Within GFN1-xTB (tight binding), B7P2As3Sb2 [R3m] (+2.4% isotropic strain within the (11-20) plane) is found to have a volume of 14.2 Å³/atom. Ti5Pd [Cmmm] (+3% uniaxial strain along [100], other dimensions held) was studied in MACE-MPA-0 (machine-learned potential), where its ΔE vs. the undeformed cell equals 6.690 meV per atom and its uniaxial tensile stress (negative in compression) equals 4.249 GPa. Within MS0, LaTiNi2Ge2 [P-3m1] is found to have a formation energy of -0.80 eV/atom. Within PET-MAD-S 1.6 (machine-learned potential), V2HfC2 [R-3m] is found to have a formation energy of -0.70 eV/atom. Within GGA-PBEsol, tetragonal scheelite bismuth vanadate (+2% isotropic strain within the (001) plane) is found to have a volume of 12.8 Å³/atom. Experimentally, unstrained BiVO4 (Pbcn) has a volume of 13.51 Å³/atom (diffraction). Within MACE-MPA-0 (machine-learned potential), Sc2Ga2BN5 [Imm2] (remark: without LO-TO splitting) is found to have a highest phonon wavenumber at q = 0 (without LO–TO splitting) of 843 1/cm. Pb3SeTe2 [P-3m1] was studied in PET-MAD-S 1.6 (machine-learned potential), where its formation energy equals -0.57 eV/atom. Within HSE, Zr3CN [R32] is found to have a computed band gap E_g of 0.00 eV.